Computed values

HSE gives BaRh2Sn [P63/mmc, #194] a volume of 24.5 Å³/atom.
SevenNet-0 (machine-learned potential) predicts that VGaF3 [Pm-3m] (-1% biaxial strain in the (001) plane) has a volume of 14.8 Å³/atom.
r²SCAN gives Cr2VWN4 [P3m1, #156] a volume of 10.5 Å³/atom.
PET-MAD-S 1.6 (machine-learned potential) gives NaLaZr2O6 [R3, #146] (under uniaxial strain of -0.75% in the [1-100] direction) a volume of 13.5 Å³/atom.
rVV10 gives C10H16N2O2 [P-1] (at 0.5 GPa) (remark: doubtful: the cell isn't fully relaxed) a volume of 7.8 Å³/atom. When C10H16N2O2 (P-1) at ambient pressure is measured, the volume is 8.25 Å³/atom (150 K, diffraction).
HSE gives Li2PbSnS2Se2 [P2, #3] a volume of 24.0 Å³/atom.
GGA-PBEsol gives Al3GaO4 [C2, #5] (-1% biaxial strain parallel to (001)) a volume of 12.6 Å³/atom.
r²SCAN predicts that In4PAs2Sb [I-4, #82] has a volume of 29.3 Å³/atom.
GGA-PBEsol gives Zn5SeTe4 [I-4, #82] a volume of 26.8 Å³/atom.
r²SCAN gives silica [P6322, #182] (under uniaxial strain of -3% in the [1-100] direction) (remark: doubtful: the cell's symmetry or starting geometry may have kept it from a lower structure) a volume of 15.3 Å³/atom. In experiments on unstrained SiO2 (P3121), the volume is 12.58 Å³/atom (diffraction).
DFT-LDA predicts that cobalt pyrophosphate [C2/m, #12] (moments aligned in the same direction) has a volume of 10.2 Å³/atom. In the lab, Co2P2O7 (C2/m) shows a volume of 11.36 Å³/atom (298 K, diffraction).
HSEsol predicts that LuInSn2 [P4/nmm, #129] has a volume of 23.9 Å³/atom.
SevenNet-l3i5 (machine-learned potential) predicts that Co3CuInSn [P3m1] has a volume of 14.0 Å³/atom.
PET-OMat-S (machine-learned potential) gives TiPdNiAl [P-6m2] a volume of 14.7 Å³/atom.
DFT-LDA gives ZrMo2O8 [P-3m1] a volume of 15.1 Å³/atom. In experiments on ZrMo2O8 (C2/c), the volume is 13.00 Å³/atom (diffraction).
AM05 gives layered perovskite distrontium ruthenate [I4/mmm, #139] (pressure: 15 GPa) a volume of 12.4 Å³/atom. Experiment gives Sr2RuO4 (I4/mmm) at ambient pressure a volume of 13.60 Å³/atom (diffraction).
SevenNet-l3i5 (machine-learned potential) gives Ta9Ir [C2/m, #12] a volume of 17.9 Å³/atom.
rMS-RPBEl predicts that Ga2AlN2P [P3m1, #156] (pressure: 5 GPa) has a volume of 13.5 Å³/atom.
r2SCAN+D3(BJ) gives Ga7AlS8 [P3m1] (+1% biaxial strain in the (0001) plane) a volume of 21.9 Å³/atom.
CHGNet 0.3.0 (machine-learned potential) predicts that LiCo2IO6 [R3] (-0.75% biaxial strain in the (10-10) plane) (remark: doubtful: the cells may differ in a second way, such as a distortion that only some of them made, so their differences needn't come from the stated change) has a volume of 10.3 Å³/atom.
DFT-LDA predicts that Y2BiO2 [I4/mmm, #139] (under uniaxial strain of +3.6% in the [100] direction) has a volume of 19.2 Å³/atom.
MACE-MPA-0 (machine-learned potential) gives Ge2STe [Pmc21] (remark: doubtful: it relaxed to a cell whose proportions differ from the given one's by over 8%) a volume of 31.7 Å³/atom.
MACE-MPA-0 (machine-learned potential) gives RbCuMnTe2 [I-4m2, #119] a volume of 29.8 Å³/atom.
r²SCAN gives SrAuAs [P-6m2, #187] (+1.6% biaxial strain parallel to (0001)) a volume of 25.4 Å³/atom.